With r2SCAN+U, we obtain for Sr$_{3}$Mn$_{2}$O$_{6}$ in R$\bar{3}$c a total magnetic moment per atom of 0.18 μB per atom.
Calculations on Eu2O2(CN2) in P-3m1 with r2SCAN meta-GGA yield a total magnetic moment per atom of 1.71 μB per atom.
With r2SCAN+U, we obtain for La2MnAlO6 in P4/mmm a total magnetic moment per atom of 0.00 μB per atom.
Calculations on Mn$_{6}$Co$_{5}$Ga in Cmmm with r2SCAN meta-GGA yield a total magnetic moment per atom of 2.26 μB per atom.
With r2SCAN+rVV10, we obtain for Ta$_{2}$VTe$_{6}$ in C2/m a total magnetic moment per atom of 0.00 μB per atom.
With r2SCAN meta-GGA, we obtain for CoInTiS$_{3}$ in P2$_{1}$/m a total magnetic moment per atom of 0.00 μB per atom.
With r2SCAN meta-GGA, we obtain for Y$_{2}$CuO$_{4}$ in I4/mmm a total magnetic moment per atom of 0.00 μB per atom.
Calculations on ordered Rb$_{1.5}$K$_{0.5}$F$_{3}$ in C2/m with r2SCAN meta-GGA yield a total magnetic moment per atom of 0.00 μB per atom.
Calculations on GdBiO$_{4}$ in C2/c with r2SCAN meta-GGA yield a total magnetic moment per atom of 0.00 μB per atom.
Calculations on Sc$_{14}$ZrAl in Amm2 with r2SCAN meta-GGA yield a total magnetic moment per atom of 0.09 μB per atom.
Calculations on Ag$_{2}$AlSnSe$_{4}$ in I$\bar{4}$ with r2SCAN+rVV10 yield a total magnetic moment per atom of 0.10 μB per atom.
With r2SCAN+U, we obtain for Sc$_{6}$NpO$_{12}$ in R$\bar{3}$ a total magnetic moment per atom of 0.05 μB per atom.
With r2SCAN meta-GGA, we obtain for MgZn2-type ZrFe$_{2}$ a total magnetic moment per atom of 1.22 μB per atom. Measurements on ZrFe2 (Fd-3m) find a net moment of 1.15 μB/atom (at 4.2 K, from the saturation magnetisation, on a single crystal).
With r2SCAN meta-GGA, we obtain for Hg6TiP4Cl7 in Pa-3 a total magnetic moment per atom of 0.00 μB per atom.
Calculations on Gd$_{2}$Pd$_{3}$PtSn$_{2}$ in P3m1 with r2SCAN meta-GGA yield a total magnetic moment per atom of 1.80 μB per atom.
With r2SCAN meta-GGA, we obtain for SrMn$_{5}$P$_{3}$ in Cmcm a total magnetic moment per atom of 0.00 μB per atom.
With r2SCAN+U, we obtain for MnFeCrO$_{4}$ in P4$_{1}$22 a total magnetic moment per atom of 0.43 μB per atom. In the lab, MnFeCrO4 (spinel, Fd-3m) shows a saturation moment per atom of 0.03 μB.
Calculations on CaBiPuO$_{6}$ in P$\bar{3}$1c with r2SCAN+U yield a total magnetic moment per atom of 0.00 μB per atom.
Calculations on Tl$_{2}$YUSe$_{4}$ in P2/m with r2SCAN+rVV10 yield a total magnetic moment per atom of 0.00 μB per atom.
Calculations on Ca3Mg2Fe(CO3)6 in P-1 with r2SCAN+U yield a total magnetic moment per atom of 0.00 μB per atom.
With r2SCAN meta-GGA, we obtain for La$_{2}$FePd$_{3}$As$_{4}$ in P$\bar{4}$m2 a total magnetic moment per atom of 0.00 μB per atom.
With r2SCAN+rVV10, we obtain for CsGdSe$_{4}$ in P4/nbm a total magnetic moment per atom of 0.00 μB per atom.
With r2SCAN meta-GGA, we obtain for FePt3Al in C2/c a total magnetic moment per atom of 0.77 μB per atom.
Calculations on FeCoPdPt in I$\bar{4}$m2 with r2SCAN meta-GGA yield a total magnetic moment per atom of 1.50 μB per atom.
Calculations on Cd2AuPuO6 in C2/m with r2SCAN meta-GGA yield a total magnetic moment per atom of 0.30 μB per atom.
Calculations on La3Mg2In3 in Immm with r2SCAN meta-GGA yield a total magnetic moment per atom of 0.00 μB per atom.
With r2SCAN meta-GGA, we obtain for MnRh$_{4}$AuGa$_{2}$ in P4/mmm a total magnetic moment per atom of 0.68 μB per atom.
With r2SCAN+U, we obtain for K2MnW3O12 in R-3m a total magnetic moment per atom of 0.17 μB per atom.
With r2SCAN meta-GGA, we obtain for Y$_{3}$AuC in Pnma a total magnetic moment per atom of 0.18 μB per atom.
With r2SCAN meta-GGA, we obtain for FeCo$_{3}$Ni$_{8}$ in P$\bar{3}$1m a total magnetic moment per atom of 1.18 μB per atom.
With r2SCAN meta-GGA, we obtain for Bi2CuO4 in I4cm a total magnetic moment per atom of 0.00 μB per atom.
Calculations on NaCaFe2Si4O12 in P1 with r2SCAN+U yield a total magnetic moment per atom of 0.00 μB per atom.